SiGe (space group Cmc21) | HSE06 | computed E_gap: 0.99 eV; vs experimental value: Si0.5Ge0.5 (alloy, amorphous): optical gap = 1.43 eV (film, hydrogenated a-Si,Ge:H, about 50 at.% Ge, magnetron sputtered, Tauc plot)
(010) CoNiGeSi surface (space group Pmn21), 15.9 Å film | LDA | average DOS within approximately ±0.2 eV of the Fermi level: 0.672 states/eV per atom
Ge4SSeTe2 (space group Pm), neutral Te-on-Se antisite, under -1.5% of biaxial strain in the (010) plane (on the ordered crystal's own axes), 32-atom cell, from the pure elements | PBEsol | energy of formation: 0.36 eV
CrO3 (space group Ama2) | GW (G0W0@PBE) | computed E_gap: 3.99 eV; vs experimental value: optical gap = 2.0 eV (crystalline)
SnGe2SiO8 (space group Cmm2), neutral Ge vacancy defect (site 1 of 2), 24-atom cell, from the pure elements | PW91 (remark: doubtful: it includes the strain energy of another functional's geometry) | energy of formation: 10.15 eV
chalcopyrite ZnSnP2 (space group I-42d), (110) surface, 6.0 Å film | PBE | ionisation energy: 5.08 eV; vs experimental value: ZnSnP2 (I-42d): ionisation energy = 5.2 eV
Sc2InAlN4 (space group C2/m) | PBE | aggregate shear-wave velocity VS: 4.683 km/s | Debye temperature ΘD from the average sound velocity: 692.1 K
(110) NbC surface (space group F-43m), 10.2 Å film | LDA | WF: 4.23 eV; vs experimental value: NbC (Fm-3m): work function = 4.02 eV (298 K)
Mg4H2O5 (space group P-3m1) | PBE+D3(BJ) | cell parameter a: 3.021 angstrom | unit cell dimension c: 11.89 angstrom | calculated density: 3.166 g/cm3 | average nearest-neighbour interatomic distance: 1.688 angstrom | average interlayer distance d: 11.89 angstrom
Y2Hf2O7 (space group C2/m), (010) surface, 9.4 Å film | LDA | ionisation energy: 5.84 eV
NiRuSi4 (space group P4/mmm) | optB88-vdW | volume per atom: 14.7 Å3/atom
BiVP2Br2 (space group Pm) | HSEsol | net magnetic moment μ: 0.13 Bohr magnetons per atom
In4AlP2As3 (space group C2) | PET-OMAD-S (machine-learned potential) | wavenumber of the lowest-lying optical phonon at the Brillouin zone centre (negative if imaginary): 61.60 cm⁻¹
CeMn2Ge2 (space group I4/mmm), neutral Ge vacancy, 25-atom cell | PBEsol | average DOS within approximately ±0.4 eV of the Fermi level: 1.745 states/eV per atom | spin polarization P close to the Fermi level: -26.55 % | total spin moment ms of the cell: 20.52 μB | largest on-site spin moment: 2.397 μB
(11-20) MgGeN2 surface (space group P3m1), 4.8 Å film | HSE06@PBE | computed E_gap: 2.03 eV; vs experimental value: MgGeN2 (Pna21): band gap = 4.28 eV (film, optical transmittance)
HfSeTe (space group P2/m), sheet, 2 layers | LDA | WF: 5.17 eV
CuNi3Sn2 (space group Immm) | MACE-MPA-0 (machine-learned potential) | VRH shear modulus G: 40.08 GPa | Young's modulus (Voigt–Reuss–Hill average): 108.0 GPa | VRH Poisson's ratio: 0.347 | polycrystalline longitudinal sound velocity: 4.400 km/s | aggregate shear-wave velocity VS: 2.127 km/s | Debye temperature ΘD from the average sound velocity: 289.2 K
(11-20) GaAlNAs surface (space group P3m1), 5.3 Å film | MACE-MPA-0 (machine-learned potential) | surface energy: 0.60 J m⁻²
pyrargyrite Ag3SbS3 (space group R3c), Pb substituting for Sb, 1 in 4 | PBEsol | substitution energy: 0.05 eV
ZrO2 (space group P42/nmc), neutral Zr vacancy, 24-atom cell | PBEsol | total spin moment ms of the cell: 4 μB | largest on-site spin moment: 0.617 μB
AlBAs2, thin film exposing the (11-20) face, about 9 Å thick ({110} on the underlying cubic axes), with Sb for the outermost As | PBEsol | electron affinity: 4.40 eV
Al4AsP3O16 (space group I-4) | PBEsol | CBM effective mass: 0.80 m_e
SbNiO3 (space group R3), substitutional Cl on the O site (site 2 of 2), 1 in 24 | PBE | cell parameter a: 5.373 angstrom | unit cell dimension c: 14.99 angstrom | mean distance between the dopant and its 4 nearest neighbours: 2.605 angstrom | relative change in volume per atom: 5.057 %
Sn4S5Se3 (space group P3m1), Br substituting for Se (site 3 of 3), 16.7% Br | PBE+D3(BJ) (remark: doubtful) | total spin moment ms of the cell: 0.232 μB | largest on-site spin moment: 0.050 μB